When Ca3Ga3O14Si2Ta (#150) is calculated with DFT-r2SCAN, the cell volume per atom is 12.3 Å3/atom. As measured, Ca3Ga3O14Si2Ta (P321) has a volume of 12.34 Å³/atom (293 K, diffraction).
When Ni6SbSn (#187) is calculated with DFT-r2SCAN, the magnetic moment is 0.00 μB per atom.
We ran DFT-HSE06 on K2NbO6Ta (#146) and found that its ΔHf is -2.66 eV per atom.
When the (131) surface of W4BeB4 (Cmcm) is calculated with DFT-r2SCAN, the surface energy per unit area is 2.45 J/m^2.
When Ag2MgSiTe4 (#121) is calculated with r2SCAN+rVV10, the magnetic moment is 0.00 μB per atom.
We ran DFT-r2SCAN on a H interstitial defect (H_{i}) in chalcopyrite MgP2Si and found that its relaxation volume of one H interstitial is 4.1 Å^3 and its Δμ_tot of the cell upon incorporation of a single H atom is 0.00 Bohr magnetons.
We ran DFT-r2SCAN on a (1-11)-oriented Mg11S16TiZn4 surface (#1) and found that its surface energy per unit area is 0.61 J/m^2.
We ran r2SCANh on La8O48Sb8TcTi7 (#149) and found that its computed bandgap is 2.97 eV.